First-principles data

Crystal  Space group  Case  Theory  Remark  Result  experiment
orthorhombic PtCuPS2  Cmc21, No. 36  -  HLE17  doubtful: the gap is so narrow that the bands may be crossed or inverted  theoretical E_gap 0.12 eV  -
CaTl2O2  R-3m  -  r2SCAN+rVV10  -  effective mass of electrons 0.89 mₑ  -
cubic Lu4NO3  Pm-3m, No. 221  -  optB86b-vdW  -  average volume per atom 12.8 A^3/atom  -
monoclinic Fe2Co  C2/m, No. 12  -  HSE12s  -  net spin moment 2.75 Bohr magnetons per atom  -
cubic ZrRuRhGa  F-43m, No. 216  sheared by +1.12% between the [110] and [001] axes  DFT (r2SCAN)  -  lowest zone-center optical phonon frequency (negative if imaginary) 174.8 cm-1  -
orthorhombic CaSe3  Cmcm, No. 63  -  PET-OMat-S+D3(BJ) (machine-learned potential)  doubtful: it relaxed to a cell whose proportions differ from the given one's by over 8%  highest zone-center phonon frequency of the computed cell 248.2 cm-1  -
monoclinic CsRbAs2F8  C2, No. 5  -  DFT (PBEsol)  -  effective mass of electrons 1.60 mₑ  -
orthorhombic RbK3Cu4O4  Imm2, No. 44  -  DFT (PBEsol)  -  shear sound speed (polycrystalline) 1.494 km s⁻¹; elastic Debye temperature θ_D 180.2 K  -
orthorhombic Be2CdZnTe2Se2  Pmm2, No. 25  -  DFT (PBEsol)  -  lowest zone-center optical phonon frequency (negative if imaginary) 52.62 cm-1  -
VRh2Ni  P4/mmm  -  AM05  -  enthalpy of formation -0.33 eV per atom  -
orthorhombic La2AgCu3  Pmm2, No. 25  -  PET-OMat-S (machine-learned potential)  -  Voigt–Reuss–Hill shear modulus 13.63 GPa; Hill-averaged Young's modulus 38.10 GPa; Voigt-Reuss-Hill Poisson ratio ν_VRH 0.398; longitudinal wave velocity of the polycrystalline aggregate 3.324 km s⁻¹; shear sound speed (polycrystalline) 1.368 km s⁻¹; elastic Debye temperature θ_D 164.7 K  -
cubic RhPSe  P213, No. 198  P = 10 GPa  DFT-LDA  -  theoretical lowest direct bandgap 1.540 eV  -
monoclinic PbMgCd2Zn2Se6  Cm, No. 8  -  HLE16  -  theoretical E_gap 2.33 eV  -
HgZn3OTe3  R3m  -  hybrid DFT (HSE06)  -  average volume per atom 26.1 A^3/atom  -
rhombohedral Li3VS3Se  R3m, No. 160  -  DFT (PBEsol)  -  incompressibility 12 GPa  -
monoclinic AgMnO2  P2/c, No. 13  -  hybrid DFT (HSE06)  -  maximum spin magnetic moment on a single atom 3.550 μ_B  -
orthorhombic MgCd3As8  C222, No. 21  -  DFT (r2SCAN)  -  ρ_calc 5.291 g/cc; avg. NN distance r_NN 2.532 angstrom; cell length a 11.31 angstrom; b lattice parameter 11.39 angstrom; c-axis lattice parameter 4.682 angstrom; avg. distance from Cd to its 4 NNs 2.720 angstrom  -
CsRb2P  Fm-3m  on the lattice of CsRb2As  PET-OMat-S (machine-learned potential)  -  lowest zone-center optical phonon frequency (negative if imaginary) 43.77 cm-1  -
BaSr5O2S4  Cm  -  hybrid DFT (HSE06)  -  ρ_calc 4.146 g/cc; avg. NN distance r_NN 2.798 angstrom; cell length a 21.40 angstrom; b lattice parameter 4.059 angstrom; c-axis lattice parameter 7.181 angstrom; ∠(a, c) of the conventional cell 109.2 degrees  -
rhombohedral Pb3MgSe2Te2  R3m, No. 160  +2% biaxial strain parallel to (10-10), zero out-of-plane strain  hybrid DFT (HSE06)  -  theoretical E_gap 0.99 eV  -
monoclinic Au2Al2SSe3  C2, No. 5  -  hybrid DFT (HSE06)  -  ρ_calc 6.252 g/cc; avg. NN distance r_NN 2.372 angstrom; cell length a 12.07 angstrom; b lattice parameter 6.008 angstrom; c-axis lattice parameter 6.037 angstrom; ∠(a, c) of the conventional cell 119.6 degrees  -
hexagonal Ba2InAuAs2  P-6m2, No. 187  -  hybrid DFT (HSE06)  -  enthalpy of formation -0.82 eV per atom  -
rhombohedral KCu4P3  R-3m, No. 166  -  HSE03  -  average volume per atom 17.7 A^3/atom  -
monoclinic CaN2Cl2  C2/m, No. 12  (001) biaxial strain, ε = +2.4%  rVV10  -  lowest zone-center optical phonon frequency (negative if imaginary) 39.27 cm-1  -
FrRbK2OCl2  I4mm  -  hybrid DFT (HSE06)  -  average volume per atom 33.5 A^3/atom  -
hexagonal Zr3Ti3Al2Si  P-62m, No. 189  fixed Zr3Ti3Sn2Si cell  DFT (r2SCAN)  -  average DOS within approximately ±0.2 eV of the Fermi level 1.049 states/eV per atom  -
Laves phase RbBi2  -  fixed CsBi2 cell  DFT-LDA  -  theoretical E_gap 0.00 eV  unstrained RbBi2 (Fd-3m): band gap = 0 eV (a metal, no gap)
tetragonal V2PtGa  P4/mmm, No. 123  -  MACE-MPA-0 (machine-learned potential)  -  Voigt–Reuss–Hill shear modulus 60.94 GPa; Hill-averaged Young's modulus 163.1 GPa; C11 198.4 GPa; C12 161.3 GPa; C13 131.5 GPa; C33 272.6 GPa  -
tetragonal Cs2SnCl2I2  I4/mmm, No. 139  +1.6% biaxial strain parallel to (100), zero out-of-plane strain  DFT (PBEsol)  -  theoretical E_gap 1.37 eV  unstrained Cs2SnCl2I2 (I4/mmm): optical gap = 2.62 eV
tetragonal FeMn4  I4/m, No. 87  -  DFT (r2SCAN)  -  average DOS within approximately ±0.4 eV of the Fermi level 0.853 states/eV per atom; maximum spin magnetic moment on a single atom 2.335 μ_B  -
Hf4Sn2Bi3Sb3  Fmm2  -  DFT (r2SCAN)  -  average volume per atom 25.0 A^3/atom  -
cubic GeF4  I-43m, No. 217  P = 2 GPa  r2SCAN+D3(BJ)  -  average volume per atom 13.6 A^3/atom  GeF4 (I-43m) at ambient pressure: volume = 16.50 Å³/atom (diffraction)